crystal, space group, system, theory, result, measured
ordered Al0.75Ga0.25O, "C2, #5", (001) in-plane biaxial strain of -2%, DFT (r2SCAN), optical absorption threshold at 10 per micron 2.783 eV; R(589 nm) 14.35 %; index of refraction at 589 nm 2.220; imaginary part of the refractive index at 589 nm 0.000; index of refraction at 193 nm 1.919; imaginary part of the refractive index at 193 nm 0.626, -
ordered Hg0.5Mg0.5S, "R3m, #160", -, DFT (PBEsol), "elastic stiffness constant C13 40.97 GPa; elastic stiffness constant C33 87.10 GPa; elastic stiffness constant C44 14.20 GPa; Poisson's ratio (Hill) 0.371; speed of sound (longitudinal, polycrystalline) 4.011 km/s; transverse sound velocity v_t of the polycrystalline aggregate 1.815 km/s", -
RbKCuAs, P21/m, -, hybrid DFT (HSE06), electron effective mass 0.26 m_0, -
Pt5CdSi, "P4/mmm, #123", -, hybrid DFT (HSE06), minimum optical phonon frequency ω_min at the Γ point (imaginary modes negative) 60.00 cm-1, -
iron trigallide, "P4_2/mnm, #136", [100] axis strained uniaxially by -0.75%, DFT (r2SCAN), reciprocal of the direction-averaged inverse hole effective mass 1.334 m_0; total energy per atom referenced to zero strain 0.504 meV/atom; σ_uniaxial (tensile > 0) -1.333 GPa, -
NaCu2VTe4, "P-42m, #111", -, MACE-MPA-0 (machine-learned potential), elastic stiffness constant C11 37.37 GPa; elastic stiffness constant C12 4.23 GPa; elastic stiffness constant C13 4.61 GPa; elastic stiffness constant C33 7.23 GPa; elastic stiffness constant C44 -3.49 GPa, -
Cu2TiSeTe2, Cmc21, -1.5% uniaxial strain along [010], hybrid DFT (HSE06), computed energy gap 0.00 eV, -
ZrMoS4, "C2/m, #12", -, r2SCAN+rVV10, density of electronic states g(E) within roughly 0.2 eV on either side of the Fermi level 0.627 states/eV per atom, -
ζ′-Au5Sn, -, (0001) in-plane biaxial strain of +3%, DFT (PBEsol), average volume per atom 18.3 A^3/atom, unstrained Au5Sn (R32): volume = 17.88 Å³/atom (diffraction)
antimony tritelluride, "R-3m, #166", -, rev-vdW-DF2, density of electronic states g(E) within roughly 0.2 eV on either side of the Fermi level 0.273 states/eV per atom, -
WMoP2As2, "Cm, #8", "(010) biaxial strain, ε_∥ = +2.25%, ε_⊥ = 0", BLYP, density of electronic states g(E) within roughly 0.2 eV on either side of the Fermi level 0.181 states/eV per atom, -
MgCdBeZnS4, "I-4, #82", -, DFT (r2SCAN), electron effective mass 0.26 m_0, -